Simulation summary

Formula  Symmetry  System  Functional  Remark  Result  measured
GeHf₂O₆  C222  -  GGA-PBE  -  a-axis lattice constant 6.039 angstrom; b-axis length 10.12 angstrom; unit-cell edge length c 6.531 angstrom; calculated density 4.372 g/cc; nearest-neighbor distance averaged over all atoms 1.840 angstrom; shortest Ge–neighbor distance in the first coordination shell 1.756 angstrom  -
MnFePtNi5  Pmmm  -  SevenNet-0 (machine-learned potential)  -  B0 160 GPa  -
indium(I) iodide (InI)  Cmcm  -  GGA-PBEsol  -  calculated minimum direct band gap 1.223 eV  -
Li₂Ag₂VO₄  Amm2  -  PBE+U  -  total magnetic moment per atom 0.0 Bohr magnetons per atom  -
Mn₂PI  P6̄m2  -  WC  not the ground state  near-Fermi-level density of states (DOS, window half-width ≈ 0.2 eV) 0.774 states/eV per atom; average band velocity magnitude at EF 2.805 10⁵ m/s; spin polarization ratio near the Fermi energy -8.30 %; largest on-site spin moment 3.536 μ_B  -
fluorite TiO2  Fm-3m  at 6 GPa  GGA-PBE  doubtful  wavenumber of the lowest-lying optical phonon at the Brillouin zone centre (negative if imaginary) 40.34 cm-1  -
ZnAl2Se4  -  sheet  revPBE  without LO-TO splitting  highest Γ-point phonon frequency 448 cm-1  -
Ni₃Au  Fm3̄m  -  DFT-LDA  -  near-Fermi-level density of states (DOS, window half-width ≈ 0.2 eV) 1.611 states/eV per atom; average band velocity magnitude at EF 1.957 10⁵ m/s; spin polarization ratio near the Fermi energy -58.46 %; largest on-site spin moment 0.514 μ_B  -
FeCoTe₂  Imm2  -  r²SCAN  -  near-Fermi-level density of states (DOS, window half-width ≈ 0.2 eV) 0.589 states/eV per atom; spin polarization ratio near the Fermi energy -16.28 %; largest on-site spin moment 2.278 μ_B  -
Ag₃CdNiSe₄  P4̄3m  ↑↓↑↓ spin stacking of (110) planes  GGA-PBEsol  -  total magnetic moment per atom 0.0 Bohr magnetons per atom  -
Cd4HfSnO8  P2/m  +0.5% biaxial strain in the (010) plane  GGA-PBE  -  a-axis lattice constant 5.639 angstrom; b-axis length 3.229 angstrom; unit-cell edge length c 10.35 angstrom; calculated density 7.713 g/cc; nearest-neighbor distance averaged over all atoms 2.157 angstrom; shortest Cd–neighbor distance in the first coordination shell 2.266 angstrom  -
GeSi5N8  Pm  -2% biaxial strain in the (001) plane  PET-OMat-S (machine-learned potential)  -  strain energy per atom 12.13 meV/atom; average in-plane normal stress (+ tensile, − compressive) -9.048 GPa  -
Na2CO3  C2/m  +3% biaxial strain in the (001) plane  DFT-LDA  -  calculated minimum direct band gap 3.808 eV  -
WMoSe₂Te₂  P6̄m2  -  rVV10  -  electron band mass 0.48 m0  -
SnCd3Se2Te2  Pm  -  DFT-LDA  doubtful  E_f -0.3 eV per atom  -
ZrSnS₂Se₂  P3m1  at the lattice parameters of TiSnS₂Se₂  B3LYP  -  calculated minimum direct band gap 2.167 eV  -
Li₄NbAu₃O₈  C2/m  -  GGA-PBEsol  -  avg. 1NN shell distance (Au site) 2.226 angstrom  -
Hg2BrI  I4mm  +3% biaxial strain in the (110) plane  r²SCAN  -  volume per atom 37 A^3/atom  -
PtPd2NiGe4  Pm  -1.5% biaxial strain in the (001) plane  GGA-PBEsol  -  volume per atom 15 A^3/atom  -
Ge₂BiSbS₅  R3m  uniaxial strain ∥ [0001]: +1.6%  rev-vdW-DF2  -  volume per atom 24 A^3/atom  -
Hf₂N₂S  P6₃/mmc  -  GGA-PBEsol  -  wavenumber of the lowest-lying optical phonon at the Brillouin zone centre (negative if imaginary) 53.46 cm-1; mean high-frequency relative permittivity 8.878; directionally averaged long-wavelength refractive index 2.979  -
indium(III) arsenide (InAs)  -  uniaxial strain ∥ [001]: +2%  GFN1-xTB (tight binding)  -  volume per atom 28 A^3/atom  unstrained InAs (F-43m): volume = 27.79 Å³/atom (diffraction)
ZrMoN₂  P6̄m2  -  GGA-PBEsol  -  a-axis lattice constant 3.623 angstrom; unit-cell edge length c 4.419 angstrom; calculated density 7.111 g/cc; nearest-neighbor distance averaged over all atoms 2.092 angstrom; shortest N–neighbor distance in the first coordination shell 2.092 angstrom; longest N bond length in the first coordination shell 2.210 angstrom  -
Ge₂Si₃C₃Sn₂  R3m  -  DFT-LDA  doubtful: it includes the strain energy of another functional's geometry  E_f 0.4 eV per atom  -